rhombohedral Y$_{2}$AsTe (space group R$\bar{3}$m, No. 166) was studied in PET-OMat-S (machine-learned potential), where its elastic constant C44 equals 53.14 GPa, its Poisson's ratio (Hill average) equals 0.257, its longitudinal speed of sound in a polycrystal equals 4.499 km/s, its transverse speed of sound in a polycrystal equals 2.572 km/s and its elastic Debye temperature equals 283.6 K.

Within rVV10, monoclinic C$_{4}$H$_{5}$N$_{2}$O$_{3}$P (space group P2$_{1}$/c, No. 14) (at 3 GPa) is found to have a volume of 9 Å³ per atom. When C4H5N2O3P (P21/c) at ambient pressure is measured, the volume is 10.90 Å³/atom (293 K, diffraction).

triclinic FeAuFBr$_{3}$ (space group P1, No. 1) was studied in rev-vdW-DF2, where its formation energy equals -0.8 eV per atom.

orthorhombic Al$_{3}$GaP$_{2}$Sb$_{2}$ (space group Amm2, No. 38) (-3% axial strain in the [001] direction) was studied in HSE06 hybrid DFT, where its volume equals 24 Å³ per atom.

NaLi2AcP2 (space group P-3m1) (+1.6% uniaxial strain along [0001]) was studied in HSE06+BSE, where its median energy of the optical transitions equals 3.971 eV.

Within HSE06 hybrid DFT, wurtzstannite CdCu$_{2}$GeS$_{4}$ is found to have a volume of 20 Å³ per atom. Measurements on CdCu2GeS4 (Pmn21) find a volume of 19.85 Å³/atom (diffraction).

Within DFT (PBEsol), orthorhombic Cu$_{2}$BaSiSe$_{4}$ (space group I222, No. 23) (+1.6% axial strain in the [100] direction) is found to have a calculated smallest direct gap of 0.376 eV. As measured, unstrained Cu2BaSiSe4 (P3221) has a band gap of 2.62 eV (powder).

Within DFT-LDA, VNi (space group P4/mmm) (-1% uniaxial strain along [001]) is found to have a density of states within about 0.2 eV of the Fermi level of 0.966 states/eV per atom and a mean Fermi velocity of 3.627 10⁵ m/s.

MnFe8Pd3 (space group Pmmm) was studied in PBEsol+SOC, where its net magnetic moment equals 2.2 μB per atom.

Zr5In2Sn (space group I4/mmm) was studied in SevenNet-l3i5 (machine-learned potential), where its shear modulus (Hill average) equals 28.05 GPa, its Young's modulus (Hill average) equals 76.71 GPa, its elastic constant C11 equals 122.3 GPa, its elastic constant C12 equals 86.03 GPa, its elastic constant C13 equals 83.03 GPa and its elastic constant C33 equals 120.8 GPa.

monoclinic La$_{3}$AsS$_{3}$ (space group P2$_{1}$/m, No. 11) ([001] axis strained by +1.6%, remaining dimensions unchanged) was studied in r2SCAN meta-GGA, where its calculated smallest direct gap equals 0.659 eV.

Within r2SCAN meta-GGA, monoclinic Y$_{6}$As$_{2}$SbBi$_{3}$ (space group C2/m, No. 12) (at 3 GPa) is found to have a longest distance from Sb to its first shell of neighbours of 3.049 Å and a change in volume of -4.154 %.